First-principles data

WPd3 (space group Fmmm) / HSE06 / theoretical band gap: 0.00 eV
indium orthotantalate (space group Cmmm) / PBEsol / volume: 12.3 Å³ per atom; vs lab value: InTaO4 (P2/c): volume = 11.98 Å³/atom (diffraction)
chalcopyrite zinc tin diarsenide (space group I-42d) / MACE-MPA-0 (machine-learned potential) / volume: 26.2 Å³ per atom; vs lab value: volume = 25.04 Å³/atom (diffraction)
IrAl7 (space group Cmmm) / LDA / density of states within about 0.2 eV of the Fermi level: 0.321 states/eV per atom
SnSi5C6 (space group P3m1) / rev-vdW-DF2 / electron effective mass: 0.46 electron masses
Sc3AlN4 (space group Cmmm), -1% biaxial strain in the (001) plane / r2SCAN / volume: 10.6 Å³ per atom
In3GaB2As6 (space group P3m1) / WC / theoretical band gap: 0.00 eV
Zn2Cd4SeTe5 (space group P3m1) / PBEsol / elastic constant C13: 30.17 GPa / elastic constant C33: 79.39 GPa / elastic constant C44: 14.24 GPa / Poisson's ratio (Hill average): 0.336 / longitudinal speed of sound in a polycrystal: 3.406 km/s / transverse speed of sound in a polycrystal: 1.693 km/s
Sr4Au6GaSi (space group Fmm2) / SCAN (remark: doubtful: it includes the strain energy of another functional's geometry) / formation energy: -0.86 eV per atom
CClN (space group Pmmn), 1.5 GPa / HSE06+D3 / longest distance from C to its first shell of neighbours: 1.156 Å / change in volume: -14.31 %
CrB-type vanadium monoboride, uniaxial strain ∥ [010]: -2.4%, transverse dimensions constant / LAK / density of states within about 0.2 eV of the Fermi level: 0.278 states/eV per atom / mean Fermi velocity: 4.030 10⁵ m/s / energy relative to the unstrained cell: 12.37 meV/atom / uniaxial stress, positive in tension: -17.84 GPa
Au2InSn2Sb (space group P-4m2) / SOGGA / volume: 24.3 Å³ per atom
GaAl2BSb4 (space group R3m) / PBEsol+D3(BJ) / density of states within about 0.2 eV of the Fermi level: 0.036 states/eV per atom
Y3AlO (space group Pm-3m) / HISS / density of states within about 0.2 eV of the Fermi level: 0.527 states/eV per atom / shear modulus (Hill average): 56.68 GPa / Young's modulus (Hill average): 140.9 GPa / elastic constant C11: 163.9 GPa / elastic constant C12: 55.18 GPa / elastic constant C44: 58.29 GPa
BaSiN2 (space group I-42d) / QSGW / theoretical band gap: 4.00 eV; vs lab value: BaSiN2 (Cmce): optical gap = 4.1 eV (roughly, at an unstated temperature)
Y2HfInN (space group P4/mmm) / SevenNet-0 (machine-learned potential) / volume: 20.9 Å³ per atom
Cd2HgSeTe2 (space group Imm2) / r2SCAN+D3(BJ) / theoretical band gap: 0.48 eV
Ti4GaIn (space group P-6m2) / HSE06 / lowest optical phonon at the zone centre (negative if imaginary): 87.96 cm⁻¹
Na2Li2CaP2 (space group R-3m), on the lattice of Na2Li2SrP2 / DD-RSH-CAM+SOC / theoretical band gap: 1.85 eV
alpha-PbO2-type germanium(IV) oxide (space group Pbcn), [001], [010] shear strain component = +5.4% / HSE06 (remark: without LO-TO splitting) / highest zone-center phonon: 841 cm⁻¹; vs lab value: unstrained GeO2 (rutile, P42/mnm): highest zone-centre phonon = 870 cm⁻¹ (single crystal, nonpolarized backscattering Raman)
Mg2PtAg (space group Fm-3m) / r2SCAN+rVV10 / theoretical band gap: 0.00 eV
Cu2AuAg6Sn3 (space group C2/m) / PBEsol / mean distance from Au to its 12 nearest neighbours: 2.926 Å / mean distance from Cu to its 12 nearest neighbours: 2.895 Å
YAsO2F2 (space group P-4m2) / PBEsol / electron effective mass: 0.65 electron masses
Sc6TaSbO2 (space group Fm-3m), constrained to the Sc6TaNbO2 lattice / r2SCAN (remark: without LO-TO splitting) / highest zone-center phonon: 433 cm⁻¹